Simulation summary

Na2TlPSe4 (I-42m) | AM05 | directional harmonic mean hole mass ⟨1/mh*⟩⁻¹: 1.231 mₑ
Mg2AlNbO6 (R3) | HISS | volume per atom: 10 Å³ per atom
rhombohedral SrLa₂SnO₆ (R3, No. 146) | PBEsol | G_VRH: 44.14 GPa | VRH Young's modulus: 116.1 GPa | elastic stiffness coefficient c11: 209.3 GPa | elastic stiffness coefficient c12: 114.1 GPa | elastic stiffness coefficient c13: 70.01 GPa
tetragonal TbZnSn₂ (P4/nmm, No. 129) | r2SCAN | heat of formation: -0.5 eV atom⁻¹
YScIn2N4 (P4mm), -2% biaxial strain in the (001) plane | SevenNet-l3i5+D3(BJ) (machine-learned potential) | volume per atom: 13 Å³ per atom
NbAuLi (Cmme) | BLYP (remark: doubtful: it relaxed to a cell whose proportions differ from the given one's by over 8%) | volume per atom: 17 Å³ per atom
In2Sn (C2/m) | PBEsol | lattice parameter along the a axis: 10.34 Å | b-axis lattice constant: 4.616 Å | unit-cell parameter c: 6.762 Å | volumetric mass density: 7.433 g/cc | average nearest-neighbor distance ⟨dNN⟩: 3.252 Å | cell angle beta (conventional cell): 105.4 deg
orthorhombic ScPtZn (Cmcm, No. 63) | r2SCAN | heat of formation: -1.0 eV atom⁻¹
rhombohedral MgSiO₃ (R3c, No. 161) | r2SCAN | volume per atom: 8 Å³ per atom; vs experiment: MgSiO3 (Pbca): volume 10.39 Å³/atom (diffraction)
tetragonal Na₂HgSiSe₄ (I4̄2m, No. 121) | HSE06 | heat of formation: -0.8 eV atom⁻¹
orthorhombic SbNbO₄ (Cmc2₁, No. 36), +1.6% biaxial strain in the (001) plane | PBEsol | lowest zone-center optical phonon frequency (negative if imaginary): 35.13 cm⁻¹
trigonal Ca₂Au₂AsP (P3m1, No. 156), +1.8% shear strain between [0001] and [11-20] | PET-MAD-S 1.6 (machine-learned potential) (remark: doubtful) | lowest zone-center optical phonon frequency (negative if imaginary): 37.27 cm⁻¹
body-centered cubic Sr | HSE06 | near-Fermi-level density of states (DOS, window half-width ≈ 0.2 eV): 1.483 states/eV per atom | ⟨vF⟩: 3.531 10⁵ m/s
monoclinic Ag₂Ga₂STe₃ (C2, No. 5) | HSE06 | lattice parameter along the a axis: 13.06 Å | b-axis lattice constant: 6.300 Å | unit-cell parameter c: 6.166 Å | volumetric mass density: 5.635 g/cc | average nearest-neighbor distance ⟨dNN⟩: 2.503 Å | cell angle beta (conventional cell): 116.5 deg
ZrTiPdIn (P4mm) | PBEsol | elastic stiffness coefficient c33: 169.8 GPa | elastic stiffness coefficient c44: 78.50 GPa | isotropically averaged Drude plasma energy: 4.043 eV | Drude plasma frequency for light polarized in the basal plane: 4.117 eV | ωp ∥ c: 3.890 eV | ρ × λ (directional average): 11.44 10⁻¹⁶ Ω m²
monoclinic AlB₂As₃ (Cm, No. 8) | r2SCAN+rVV10 | volume per atom: 17 Å³ per atom